First-principles data

Crystal; Space group; System; measured; Method; Remark; Result
tetragonal HfFe2Pd9; P4/mmm, tetragonal; -1% biaxial strain in the (110) plane; -; DFT-PBEsol; -; "DOS within ~0.4 eV of EF 0.841 states/eV per atom; spin polarisation of the electronic states near the Fermi level -35.55 %; largest on-site spin moment 3.372 Bohr magnetons; elastic strain energy 3.149 meV per atom; half-trace of the in-plane stress tensor (compression negative) -3.450 GPa"
tetragonal Cr5Ir; P4/mmm, tetragonal; -3% biaxial strain in the (100) plane, other dimensions held; -; DFT-PBEsol; -; net spin moment 0.00 μB/atom
tetragonal BeCd3Te4; P-4m2, tetragonal; -; -; DFT (r2SCAN); -; theoretical band gap 1.51 eV
tetragonal K2NaLaF6; I4/m, tetragonal; -1.5% biaxial strain in the (001) plane; -; M05; -; theoretical smallest direct gap 9.347 eV
tetragonal niobium tetrafluoride; I4/mmm, tetragonal; +2% biaxial strain in the (001) plane; -; DFT (LDA); -; "DOS within ~0.2 eV of EF 0.627 states/eV per atom; elastic strain energy 11.14 meV per atom; half-trace of the in-plane stress tensor (compression negative) 7.025 GPa"
tetragonal PtCo4Al5; P4/m, tetragonal; -; -; PET-OMat-S (machine-learned potential); -; "elastic constant C44 122.5 GPa; Poisson's ratio from the Hill-averaged bulk and shear moduli 0.344; speed of sound (longitudinal, polycrystalline) 5.705 km/s; polycrystalline transverse sound velocity 2.783 km/s; ΘD (elastic) 403.5 K"
monoclinic sulphur; C2/c, monoclinic; -; a = 12.533, b = 10.275 Å (single crystal, 163 K, single-crystal X-ray diffraction, on the paper's own axes), density 2.103 g/cm³ (S10, 163 K); HSE06+D3; -; "lattice parameter a 5.591 Å; b-axis length 8.138 Å; lattice constant c 5.389 Å; density 1.966 g/cc; average nearest-neighbor distance 1.970 Å; angle β between the conventional lattice vectors a and c 117.9 degrees"
Eu2SnSeTe2; Immm; -; -; N12; doubtful: it includes the strain energy of another functional's geometry; E_f -1.16 eV/atom
Ir8Ge; I4/mmm; -; -; MGGAC; -; DOS within ~0.2 eV of EF 1.192 states/eV per atom
tetragonal Pt2Pd3Cu; P4/mmm, tetragonal; -0.8% uniaxial strain along [100]; -; DFT-PBEsol; -; "DOS within ~0.2 eV of EF 1.518 states/eV per atom; elastic strain energy 0.568 meV per atom; σ_uniaxial (tensile > 0) -1.695 GPa"
Be2Zn2STe3; Pmm2; at 1.5 GPa; -; DFT (r2SCAN); -; "strong optical absorption onset E_onset at 10 μm⁻¹ 3.341 eV; power reflection coefficient at 589 nm 23.72 %; refractive index at 589 nm 2.899; extinction coefficient k at 589 nm 0.009; refractive index at 193 nm 2.121; extinction coefficient k at 193 nm 2.637"
Ni8Cd; I4/mmm; -; -; HISS; doubtful: the cell isn't fully relaxed; net spin moment 0.87 μB/atom
orthorhombic Zn2PtO4; Imma, orthorhombic; Imma order with 46% unlike pairs; -; RPA@r2SCAN; -; E_f -0.94 eV/atom
tetragonal Mn2NiPd; P4/nmm, tetragonal; -; -; DFT (LDA); "not the ground state; doubtful: it relaxed to a cell whose proportions differ from the given one's by over 8%"; "DOS within ~0.2 eV of EF 1.467 states/eV per atom; spin polarisation of the electronic states near the Fermi level 16.37 %; largest on-site spin moment 0.914 Bohr magnetons; MCA energy (positive for easy-axis anisotropy) 0.014 meV per atom; magnetocrystalline anisotropy energy density (positive for an easy axis) 0.200 MJ/m³; μ_orb of the most magnetic element 0.008 Bohr magnetons"
monoclinic niobium oxide dibromide; C2/m, monoclinic; -; -; DFT (r2SCAN); -; theoretical band gap 0.93 eV
hexagonal NaTaO2; P63/mmc, hexagonal; -; -; MACE-MPA-0 (machine-learned potential); -; "Hill-averaged shear modulus GH 106.8 GPa; isotropic Young's modulus in the Voigt–Reuss–Hill (VRH) scheme 265.2 GPa; elastic constant C11 356.1 GPa; elastic constant C12 135.9 GPa; elastic constant C13 72.50 GPa; elastic constant C33 288.1 GPa"
K2BaCd2Se4; C2/m; -; -; DFT-PBEsol; -; theoretical smallest direct gap 1.274 eV
tetragonal Nb2Co2SiGe; P-4m2, tetragonal; -; -; DFT (r2SCAN); -; theoretical band gap 1.16 eV
monoclinic Li2SiSe3; Cc, monoclinic; -; -; DFT-PBEsol; without LO-TO splitting; highest Γ-point phonon frequency 472 cm⁻¹
rhombohedral BaCdPCl; R3m, rhombohedral; -; -; GLLB-SC; -; theoretical band gap 2.27 eV
monoclinic V8CrMn; C2/m, monoclinic; -; -; DFT (r2SCAN); -; cell volume per atom 12.7 Å^3/atom
InGaAl8As4P6; Pm; -; -; TASK; doubtful; electron effective mass 0.33 m_e
orthorhombic C2Cl4N3P; Cmcm, orthorhombic; -1.5% biaxial strain in the (010) plane; -; PET-OMat-S+D3(BJ) (machine-learned potential); -; "elastic strain energy 0.556 meV per atom; half-trace of the in-plane stress tensor (compression negative) -0.322 GPa"
monoclinic LiLa2RuO6; C2/m, monoclinic; -; -; hybrid DFT (HSE06); -; "minimum distance from La to its nearest neighbors 2.363 Å; distance from La to its farthest first-shell neighbor 2.488 Å"
orthorhombic In4AlP4Sb; Imm2, orthorhombic; -; -; WC; doubtful: the gap is so narrow that the bands may be inverted; harmonic mean of the directional hole effective masses 0.095 m_e
CsCl-type TiIr; -; at 4 GPa; -; hybrid DFT (HSE06); doubtful; avg. Fermi velocity vF 7.209 10⁵ m/s
monoclinic Lu2ScNbO7; Cm, monoclinic; on the lattice of Lu2AlNbO7; -; DFT (r2SCAN); -; harmonic mean of the directional hole effective masses 2.102 m_e
hexagonal NaGeBi; P63mc, hexagonal; -; -; PET-OMat-S (machine-learned potential); -; "elastic constant C44 6.63 GPa; Poisson's ratio from the Hill-averaged bulk and shear moduli 0.297; speed of sound (longitudinal, polycrystalline) 2.611 km/s; polycrystalline transverse sound velocity 1.403 km/s; ΘD (elastic) 148.6 K"
rhombohedral Cd7ZnSeTe7; R3m, rhombohedral; +1% biaxial strain in the (0001) plane; -; MACE-MPA-0 (machine-learned potential); -; "elastic strain energy 1.414 meV per atom; half-trace of the in-plane stress tensor (compression negative) 0.639 GPa"
triclinic C8H10N2O6; P1, triclinic; at 3 GPa; -; evGW0@r2SCAN; -; theoretical band gap 5.35 eV
rhombohedral Mg4PtPd2Ag; R-3m, rhombohedral; -; -; SCAN; -; "power reflection coefficient at 589 nm 69.13 %; refractive index at 589 nm 1.248; extinction coefficient k at 589 nm 3.334; refractive index at 193 nm 1.005; extinction coefficient k at 193 nm 1.305"
TaRh2Al; P4/mmm; -2% uniaxial strain along [110]; -; LAK; -; "DOS within ~0.2 eV of EF 0.447 states/eV per atom; avg. Fermi velocity vF 6.516 10⁵ m/s"